- Be1 Pb3 Sn1 Te5 (R3m, rhombohedral): MACE-MPA-0 (machine-learned potential) (remark: without LO-TO splitting) highest optical phonon frequency at Γ 284 cm^-1
- Ag2SnSe3 (Cmc21): MACE-MPA-0 (machine-learned potential) (remark: without LO-TO splitting) highest optical phonon frequency at Γ 209 cm^-1
- Ag2 Au7 (P-31m, trigonal): HSE06 (remark: without LO-TO splitting) highest optical phonon frequency at Γ 142 cm^-1
- F6 K2 U1 (P-62m, hexagonal): LDA+U (remark: doubtful; without LO-TO splitting) highest optical phonon frequency at Γ 466 cm^-1
- Ca2 Cu2 La1 Lu1 Se6 (Pm, monoclinic): SevenNet-l3i5 (machine-learned potential) (remark: without LO-TO splitting) highest optical phonon frequency at Γ 188 cm^-1
- Li2TlAsI6 (R-3): MACE-MPA-0 (machine-learned potential) (remark: without LO-TO splitting) highest optical phonon frequency at Γ 215 cm^-1
- alpha-cristobalite SiO2 (P41212): r2SCAN (remark: without LO-TO splitting) highest optical phonon frequency at Γ 1199 cm^-1; vs measured: highest zone-centre phonon 1196 cm⁻¹ (powder, infrared spectroscopy)
- Ta2 W8 Zr1 (C2/m, monoclinic): PET-MAD-S 1.6 (machine-learned potential) (remark: without LO-TO splitting) highest optical phonon frequency at Γ 225 cm^-1
- Pt1 Se6 Sn1 Zr1 (P3m1, trigonal): rVV10 (remark: without LO-TO splitting) highest optical phonon frequency at Γ 238 cm^-1
- Cs1 I3 Zr1 (P6₃/mmc, hexagonal): MACE-MPA-0 (machine-learned potential) (remark: without LO-TO splitting) highest optical phonon frequency at Γ 144 cm^-1
- Br6 Rh1 Sr1 (R-3m, rhombohedral): SevenNet-0 (machine-learned potential) (remark: without LO-TO splitting) highest optical phonon frequency at Γ 204 cm^-1
- Ba2 O5 Zr2 (P4/mmm, tetragonal): LDA (remark: without LO-TO splitting) highest optical phonon frequency at Γ 580 cm^-1